{"formula": "Na2NiTiO4", "sg": "P2/c", "case": "(121) surface", "xc": "r2SCAN+U", "surface energy [J/m2]": 0.79}
{"formula": "GeO4V2", "sg": "Fd-3m", "xc": "r2SCAN+U", "largest atomic moment [μB]": 2.16, "magnetisation [T]": 0.00, "lead of parallel spins over the best other order [meV per magnetic atom]": -277}
{"formula": "Ga4Ge3O24PbSb4", "sg": "Pmm2", "case": "temperature: 300, bands: hse06, carriers: electrons, doping: 19", "xc": "AMSET (r2SCAN's bands fitted to HSE06's, with spin-orbit coupling)", "mobility of electrons at 300 K by AMSET [cm²/(V s)]": 262, "mobility of electrons at 300 K by AMSET along the second-best axis [cm²/(V s)]": 245, "share of polar phonons in the pure crystal's scattering of electrons at 300 K [%]": 95, "rate at which polar phonons scatter electrons in the pure crystal at 300 K [per ps]": 25.3, "mobility with 10¹⁹ electrons per cm³ at 300 K by AMSET [cm²/(V s)]": 180, "conductivity with 10¹⁹ electrons per cm³ at 300 K by AMSET [S/cm]": 289}
{"formula": "BiGeTe3", "sg": "R-3", "case": "temperature: 900, bands: hse06", "xc": "Boltzmann transport at a constant relaxation time (r2SCAN's bands fitted to HSE06's, with spin-orbit coupling)", "Seebeck coefficient without doping at 900 K [μV/K]": -131}
{"formula": "PtI2", "sg": "Pnnm", "xc": "HSE06 hybrid DFT", "calculated band gap [eV]": 2.10}
{"formula": "wurtzite magnesium selenide", "case": "temperature: 300", "xc": "r2SCAN meta-GGA", "lattice thermal conductivity along c at 300 K by the Boltzmann equation in r2SCAN [W/(m K)]": 26.63}
{"formula": "rhombohedral Lu6MoO12", "xc": "r2SCAN meta-GGA", "calculated band gap [eV]": 2.20}
{"formula": "Tl2V3O7", "sg": "C2/m", "xc": "r2SCAN+U", "energy of formation [eV/atom]": -2.10}
{"formula": "BGaGe2O12Si2Tl2", "sg": "C2/c", "xc": "r2SCAN meta-GGA", "net moment [μB/atom]": 0.00}
{"formula": "MgSiF6", "sg": "P312", "xc": "r2SCAN meta-GGA", "net moment [μB/atom]": 0.00}
{"formula": "Ag2Te3V2", "sg": "P6_3/mmc", "case": "temperature: 300", "xc": "HSE06 hybrid DFT", "remark": "without scattering by spins", "lattice thermal conductivity in its best direction at 300 K by the Boltzmann equation in HSE06 [W/(m K)]": 1.10, "mean lattice thermal conductivity with one isotope of each element at 300 K by the Boltzmann equation in HSE06 [W/(m K)]": 0.93, "lattice thermal conductivity along a at 300 K by the Boltzmann equation in HSE06 [W/(m K)]": 0.84, "lattice thermal conductivity along b at 300 K by the Boltzmann equation in HSE06 [W/(m K)]": 0.84, "lattice thermal conductivity along c at 300 K by the Boltzmann equation in HSE06 [W/(m K)]": 1.10}
{"formula": "CdIn2P4Si", "sg": "I-42m", "case": "carriers: electrons", "xc": "PBEsol, with HSE06's band energies", "electron mobility from full matrix elements, along the best axis [cm²/(V s)]": 1700, "electron mobility in the basal plane, where the crystal is tetragonal, trigonal or hexagonal [cm²/(V s)]": 1700, "electron mobility along c, where the crystal is tetragonal, trigonal or hexagonal [cm²/(V s)]": 1400, "weighted electron mobility, the mobility times the density-of-states mass to the power 3/2 [cm²/(V s)]": 94, "momentum relaxation time of electrons [fs]": 150, "size of the Seebeck coefficient with 10¹⁸ electrons per cm³, by that model [μV/K]": 210}
{"formula": "BiGa2Sb", "sg": "I-42d", "case": "(102) slab", "xc": "r2SCAN+rVV10", "surface energy [J/m2]": 0.60}
{"formula": "ordered RbBr0.5Cl2.5", "sg": "R-3m", "case": "(10-11) slab", "xc": "r2SCAN+rVV10", "surface energy [J/m2]": 0.22}
{"formula": "La6MgIn", "sg": "Fm-3m", "case": "spin-orbit: if heavy", "xc": "isotropic Eliashberg theory in r2SCAN", "superconducting temperature by isotropic Eliashberg theory [K]": 8.6}
{"formula": "Be2CuFO2", "sg": "R-3m", "case": "temperature: 300, grain: 20", "xc": "r2SCAN+U", "lattice thermal conductivity along c at 300 K by the Boltzmann equation in r2SCAN+U [W/(m K)]": 60.40}
{"formula": "Al2CdGeP4", "sg": "I-42m", "xc": "DD-r2SCANH with spin-orbit coupling", "calculated band gap [eV]": 2.16}
{"formula": "As3KZn4", "sg": "R-3m", "xc": "r2SCAN+rVV10", "volume [Å³/atom]": 21.4}
{"formula": "KMo2O4", "sg": "P-1", "case": "temperature: 300", "xc": "Boltzmann equation in r2SCAN", "mean lattice thermal conductivity at 300 K by the Boltzmann equation in r2SCAN [W/(m K)]": 6.57, "lattice thermal conductivity in its worst direction at 300 K by the Boltzmann equation in r2SCAN [W/(m K)]": 2.57, "ratio of the best direction's lattice thermal conductivity to the worst's at 300 K by the Boltzmann equation in r2SCAN": 3.55, "mean width of the phonons, as a share of their frequency, at 300 K by the Boltzmann equation in r2SCAN [%]": 1.51, "share of the lattice thermal conductivity that is tunnelling between modes at 300 K by the Boltzmann equation in r2SCAN [%]": 4.44}
{"formula": "AsS3Sc4", "sg": "I4/mmm", "xc": "r2SCAN meta-GGA", "volume [Å³/atom]": 18.4}
{"formula": "Li3Mn3Sn2", "sg": "Cmmm", "case": "(021) surface", "xc": "r2SCAN meta-GGA", "surface energy [J/m2]": 0.90}
{"formula": "ordered Ba0.5Ca0.5In2AsP", "sg": "P-3m1", "xc": "G0W0@r2SCAN (with r2SCAN's spin-orbit coupling added)", "calculated least direct gap by G0W0 with spin-orbit coupling [eV]": 0.74, "calculated excess of the least direct gap over the band gap by G0W0 with spin-orbit coupling [eV]": 0.00}
{"formula": "ordered W0.5Mo0.5Se2", "sg": "P-6m2", "xc": "HSE06+D3", "calculated least direct gap [eV]": 1.86, "density [g/cm³]": 8.73, "energy above competing phases [meV/atom]": 2, "observed": "W0.5Mo0.5Se2 (alloy, P63/mmc): smallest direct gap = 1.56 eV (optical absorption at room temperature)"}
{"formula": "GaGeO6Sb", "sg": "P4_2nm", "case": "temperature: 300, bands: hse06, carriers: electrons, doping: 19", "xc": "AMSET (r2SCAN's bands fitted to HSE06's, with spin-orbit coupling)", "mobility of electrons at 300 K by AMSET [cm²/(V s)]": 312, "mobility of electrons at 300 K by AMSET along the second-best axis [cm²/(V s)]": 292, "share of polar phonons in the pure crystal's scattering of electrons at 300 K [%]": 92, "rate at which polar phonons scatter electrons in the pure crystal at 300 K [per ps]": 19.4, "mobility with 10¹⁹ electrons per cm³ at 300 K by AMSET [cm²/(V s)]": 180, "conductivity with 10¹⁹ electrons per cm³ at 300 K by AMSET [S/cm]": 289}